DFT results

crystal & symmetry & system & functional & remark & ΔH$_{f}$ [eV per atom] & measured \\
\hline
RuCu$_{2}$ & P$\bar{3}$m1 & - & PBEsol & - & 0.21 & - \\
CClN & R3m & - & RPA@r2SCAN & - & 0.36 & - \\
Fe$_{2}$RhCo$_{2}$NiGa$_{2}$ & P$\bar{4}$m2 & - & vdW-DF-cx & doubtful: it includes the strain energy of another functional's geometry & -0.21 & - \\
Hg$_{2}$SiTe$_{4}$ & P1 & - & r2SCAN & doubtful: it includes the strain energy of another functional's geometry & -0.12 & - \\
Au$_{4}$BSi & C2/m & - & HSE06 & - & 0.38 & - \\
CsInSnF$_{6}$ & P312 & - & SevenNet-l3i5 (machine-learned potential) & - & -2.50 & - \\
Pb3Sn2S2Te3 & R3m & - & HSE06 & - & -0.40 & - \\
Sn$_{6}$SSe$_{2}$Te$_{3}$ & C2/m & - & PBEsol & - & -0.36 & - \\
Mg$_{2}$ZrSnO$_{6}$ & R3 & - & HSE06 & - & -2.73 & - \\
TiRu$_{2}$Ni$_{3}$Al$_{4}$ & P4mm & - & r2SCAN+rVV10 & doubtful: it includes the strain energy of another functional's geometry & -0.71 & - \\
Pd$_{2}$Cu$_{7}$Sn$_{3}$ & P3m1 & - & TM & doubtful: it includes the strain energy of another functional's geometry & -0.17 & - \\
TaIrGe & P$\bar{4}$2m & - & PET-MAD-S 1.6 (machine-learned potential) & - & -0.41 & - \\
PbCd$_{2}$Te$_{3}$ & C2/c & - & HSE06 & doubtful: it includes the strain energy of another functional's geometry & -0.41 & - \\
ScIrFeB2 & I-4m2 & - & MACE-MPA-0 (machine-learned potential) & - & -0.56 & - \\
Ca$_{3}$SnGe$_{5}$P$_{6}$ & Cm & - & r2SCAN & - & -0.49 & - \\
TaAg$_{4}$ & C2/m & - & BLYP & doubtful: it includes the strain energy of another functional's geometry & 0.48 & - \\
YPdTl & P$\bar{6}$2m & - & PET-MAD-S 1.6 (machine-learned potential) & - & -0.74 & - \\
FeAs & P6$_{3}$/mmc & - & PBEsol & not the ground state & -0.21 & FeAs (westerveldite, Pnma): formation enthalpy -43.51 kJ/mol (298.15 K) \\
ZrTiPd2Si2 & I-4 & - & r2SCAN+rVV10 & doubtful: it includes the strain energy of another functional's geometry & -0.25 & - \\
NaSrHfNbO$_{6}$ & P4$_{2}$/mmc & - & HSE06 & - & -3.08 & - \\
ScRu$_{2}$GeSi & I4mm & - & r2SCAN & - & -0.71 & - \\
KSnH & P2$_{1}$/m & - & PBEsol & - & -0.22 & - \\
TiPtIn & P$\bar{6}$2m & - & AM05 & doubtful: it includes the strain energy of another functional's geometry & -0.57 & - \\
Fe5Al2C3 & R-3m & - & SevenNet-l3i5 (machine-learned potential) & - & -0.05 & - \\
Y$_{3}$Si$_{2}$C$_{2}$ & I4/mmm & - & r2SCAN & - & -0.62 & - \\
YZn$_{2}$AlGa & P222$_{1}$ & - & PET-OMat-S (machine-learned potential) & - & -0.41 & - \\
spinel TiS$_{2}$ & - & - & LDA & - & -1.58 & TiS2 (P-3m1): formation enthalpy -407 kJ/mol, or -1.406 eV/atom (powder, thermochemical tables of Kubaschewski et al.) \\
K2CaPbCl6 & Fm-3m & - & PBEsol+D3(BJ) & doubtful: it includes the strain energy of another functional's geometry & -2.10 & - \\
Ta$_{4}$ReWMnCr & Pmm2 & - & r2SCAN & - & -0.14 & - \\
ordered LiNbSe$_{0.5}$S$_{2.5}$ & Cm & - & WC & doubtful: it includes the strain energy of another functional's geometry & -1.14 & - \\
RbMgCrF$_{6}$ & P312 & - & r2SCAN & - & -3.37 & - \\
GaAlSTeSe & P1 & P1 order with 36% unlike pairs & AM05 & doubtful: it includes the strain energy of another functional's geometry & -0.58 & - \\